Calculated properties

According to r²SCAN+D4, InGa3TeSe3 in P3m1 has an atomic volume of 27.3 Å³/atom.

At the PBE+D3 level, tetragonal SiS2 in I-42d shows an atomic volume of 22.1 Å³/atom. Experimentally, it has a volume of 21.34 Å³/atom (diffraction).

According to GGA-PBE, an ultrathin sheet of MnPTe3 has a net magnetization of 0.33 μ_B/atom.

At the r2SCAN meta-GGA level, Fe2PtNi2 in R-3m shows a theoretical band gap of 0.00 eV.